Calculated properties

Compound  Symmetry  Functional  Remark  Result  experiment
BaMg2Te3  C2/m  r²SCAN  -  ΔHf -1.3 eV atom⁻¹  -
FePd3Ga4  No. 146  r²SCAN  -  calculated E_gap 0.0 eV  -
Cr2O3  No. 182  r2SCAN+U  -  bulk elastic modulus 227 GPa  Cr2O3 (eskolaite, R-3c): bulk modulus 222 GPa (isothermal, pressure derivative assumed 4, high-pressure XRD)
Fe5AgSe2  P4/mmm  r2SCAN+rVV10  the magnetic order is undecided  magnetic moment 1.9 μ_B/atom  -
Li2CuVO4  No. 31  r2SCAN+U  -  magnetic moment 0.0 μ_B/atom  -
Mn3TiTc2O9 (101)  No. 9  r2SCAN+U  -  γ_surf 1.3 J/m²  -
La4NiGa3  No. 25  r²SCAN  -  ρ 6.46 g/cm^3; E_hull (compound itself excluded from the hull) 40 meV/atom; atomization energy per atom 4.17 eV atom⁻¹; DOS at the Fermi level 0.87 per eV per atom  -
ZrO2  No. 11  r2SCAN+rVV10  -  calculated Eg (direct) 4.80 eV  ZrO2 (monoclinic, P21/c): smallest direct gap 5.3 eV (electron energy loss spectroscopy)
LaMg2MnGaP4  No. 11  r2SCAN+rVV10  -  calculated Eg (direct) 0.26 eV  -
SrW2O7  No. 14  r²SCAN  -  atomic volume 18 Å³/atom  -
CsK2LiGe3Si (001)  No. 62  r²SCAN  -  VBM depth below vacuum 2.4 eV  -
Na3BO3  No. 14  r²SCAN  -  atomic volume 12 Å³/atom  volume 12.18 Å³/atom (diffraction)
Tl5Y3S12  C2  r²SCAN  -  shear modulus μ 17 GPa; E 44 GPa  -
CrGe3  No. 51  r²SCAN  -  ρ 6.71 g/cm^3; E_hull (compound itself excluded from the hull) 80 meV/atom; atomization energy per atom 3.71 eV atom⁻¹; DOS at the Fermi level 0.19 per eV per atom  -
CrO(OH)  Pmn21  r2SCAN+U  -  ΔHf -1.9 eV atom⁻¹  Cr2O3(H2O) (phase not stated): formation enthalpy -358 kcal/mol, or -1.94 eV/atom (298 K)
CaBiO(PO4)  No. 2  r2SCAN+rVV10  -  ρ 5.48 g/cm^3; E_hull (compound itself excluded from the hull) -6 meV/atom; atomization energy per atom 5.39 eV atom⁻¹  -
Tl4O2(CO2)  P-3m1  r²SCAN  -  atomic volume 24 Å³/atom  -
VMoF8  No. 14  r2SCAN+U+rVV10  -  calculated E_gap 1.5 eV  -
Hf6V2Ge  No. 38  r²SCAN  -  largest site-resolved magnetic moment 1.52 Bohr magnetons; Js 0.00 T; spin polarization ratio at the Fermi energy (absolute value) 0.00 %  -
Be2Sc2CO3 (201)  No. 4  r²SCAN  -  γ_surf 1.4 J/m²  -
Cu3Au-type TiPt3  -  r²SCAN  -  ΔHf -0.9 eV atom⁻¹  -
Ge4Te3S  No. 160  HSE06  -  calculated E_gap 0.3 eV  -
Au2RuO5  Imma  r²SCAN  -  largest site-resolved magnetic moment 0.57 Bohr magnetons; Js 0.00 T; energy of the lowest non-ferromagnetic order relative to the ferromagnetic state -59 meV per magnetic atom  -
Ag22Cd14Zn8S9  No. 115  r2SCAN+rVV10  -  ρ 7.88 g/cm^3; E_hull (compound itself excluded from the hull) 41 meV/atom  -